According to r2SCAN+rVV10, CsGaTe2 (space group C2/c) has an elastic shear modulus of 6 GPa and an elastic modulus of 17 GPa.
At the RPBE level, strontium zirconium selenide (space group #62) (compare: elements) shows an Eg (RPBE) of 0.37 eV.
At the r2SCAN+U level, magnesium nickel platinum oxide (Mg4Ni2PtO8) (space group #47) shows a formation energy of -2.1 eV/atom.
According to r2SCAN linear response, Monte Carlo, intermetallic ScCoSn (space group #131) (transition: Néel) has a Néel point calculated by the linear-response method of 406 K.
At the DFT-PBE level, Sr2Co17 (space group R-3m) shows a mass per unit volume of 7.73 g/cm3, an energy relative to competing phases of 109 meV per atom, a cohesive energy per atom of 4.55 eV/atom and an electronic density of states at the Fermi level N(EF) of 1.06 per eV per atom.
At the DFT-r2SCAN level, lithium copper germanide (LiCu2Ge) (space group #225) shows a mass per unit volume of 6.91 g/cm3, an energy relative to competing phases of 16 meV per atom, a cohesive energy per atom of 3.48 eV/atom and an electronic density of states at the Fermi level N(EF) of 0.23 per eV per atom.
Experimentally, Sr2Cu3O4Cl2 (I4/mmm) has a volume of 17.07 Å³/atom (diffraction). According to DFT-PBE, Sr2Cu3O4Cl2 (space group I4/mmm) has a volume per atom of 18 Å³/atom.
According to DFT-r2SCAN, intermetallic La2Mg3Os (space group #123) has a net spin moment of 0.0 μ_B/atom.